Task: estimate the PBE result for WTiO$_4$ (tungsten titanium oxide) in Cmmm.
Answer: DOS within ~0.2 eV of E$_F$ 0.639 states/eV per atom

Q: What does PBE+U give for Li2Cr3TeO8 in P63mc?
A: The largest on-site spin moment is 2.910 Bohr magnetons.

Q: What does PBEsol give for Hf2SnGeO8 in Cmm2?
A: The bulk modulus is 217 GPa.

Q: What does PBEsol give for a nanosheet of bismuth sulfide (at the lattice parameters of Bi$_2$Se$_3$)?
A: The ionization energy is 5.86 eV.

Q: What does LAK give for Sn2GeSiO8 in Cmmm?
A: The directionally averaged hole effective mass (harmonic mean) is 1.440 m₀.

Task: estimate the PBEsol result for Li$_2$TaNbO$_6$ (lithium tantalum niobium oxide) in R-3 (at 8 gigapascals).
Answer: electron effective mass 0.63 m₀

Q: What does PBE give for Si$_2$CGe in P-4m2 (+2% uniaxial deformation along [110], cell otherwise fixed) (remark: doubtful)?
A: The DOS within ~0.2 eV of E$_F$ is 0.060 states/eV per atom.

Task: estimate the PBE+D3(BJ) result for zinc-blende CdTe in F-43m.
Answer: V/N 35.1 Å³ per atom
Experimentally, CdTe (F-43m) has a volume of 34.01 Å³/atom (diffraction).

Q: What does rVV10 give for AlB$_3$N$_4$ in P-6m2 (at 6 gigapascals)?
A: The theoretical E$_g$ is 3.27 eV.

Task: estimate the PBE+D3(BJ) result for InGa$_3$Se$_4$ (indium gallium selenide) in P3m1 (+2.4% uniaxial strain parallel to [11-20]).
Answer: V/N 25.8 Å³ per atom

Task: estimate the PBE result for a nanosheet of molybdenum disulfide.
Answer: ionization energy 5.94 eV

Task: estimate the r2SCAN result for bcc titanium.
Answer: elastic Debye temperature θ$_D$ 215.1 K
In experiments on Ti (P63/mmc), the Debye temperature is 430 K (approximate).